{"compound": "Pb₃SnSTe₃", "space_group": "P4/mmm", "method": "LDA", "heat of formation [eV atom⁻¹]": -0.36}
{"compound": "Ge₂SbInS₅", "space_group": "P3m1", "method": "rVV10", "heat of formation [eV atom⁻¹]": -0.45}
{"compound": "titanium niobium silicide (TiNbSi₄)", "space_group": "F222", "method": "PW91", "heat of formation [eV atom⁻¹]": -0.54}
{"compound": "Ta5WN3", "space_group": "Cm", "method": "PBE", "heat of formation [eV atom⁻¹]": -0.78}
{"compound": "SnGeSe₄", "space_group": "P-3m1", "method": "LDA", "remark": "doubtful: it relaxed to a cell whose proportions differ from the given one's by over 8%", "heat of formation [eV atom⁻¹]": -0.25}
{"compound": "TiWN2", "space_group": "P3m1", "method": "MS2", "remark": "doubtful: it includes the strain energy of another functional's geometry", "heat of formation [eV atom⁻¹]": -0.99}
{"compound": "silver gallium sulfide", "space_group": "P-4m2", "method": "PET-OMAD-S (machine-learned potential)", "heat of formation [eV atom⁻¹]": -0.50, "expt.": "AgGaS2 (I-42d): formation enthalpy = -302.8 kJ/mol (298 K, EMF)"}
{"compound": "zirconium vanadium niobium nitride (ZrV₂Nb₂N₅)", "space_group": "Imm2", "method": "LDA", "remark": "doubtful: it includes the strain energy of another functional's geometry", "heat of formation [eV atom⁻¹]": -1.72}
{"compound": "scandium gallium tungsten oxide (Sc₃Ga₃WO₁₂)", "space_group": "R3", "method": "PBE", "heat of formation [eV atom⁻¹]": -2.51}
{"compound": "rhombohedral aluminum carbide", "method": "PW91", "remark": "doubtful: it includes the strain energy of another functional's geometry", "heat of formation [eV atom⁻¹]": -0.20, "expt.": "formation enthalpy = -51.6 kcal/mol (298 K)"}
{"compound": "cubic strontium titanate", "system": "starting from the Pm-3m structure", "method": "LDA", "heat of formation [eV atom⁻¹]": -3.60, "expt.": "formation enthalpy = -1671 kJ/mol (298 K, Kubaschewski's thermochemical tables)"}
{"compound": "zirconium niobium nitride (ZrNbN₂)", "space_group": "Imma", "method": "PBEsol", "heat of formation [eV atom⁻¹]": -1.59}
{"compound": "Zn₆Sb₃BrCl₂", "space_group": "P31m", "method": "PBE+D4", "remark": "doubtful: it includes the strain energy of another functional's geometry", "heat of formation [eV atom⁻¹]": -0.27}
{"compound": "Mo2S3Se", "system": "sheet", "method": "r²SCAN", "heat of formation [eV atom⁻¹]": -0.92}
{"compound": "CePtBi intermetallic", "space_group": "F-43m", "method": "PBEsol", "heat of formation [eV atom⁻¹]": -0.87}
{"compound": "AuBiTeSe", "space_group": "R3m", "method": "revPBE", "heat of formation [eV atom⁻¹]": -0.05}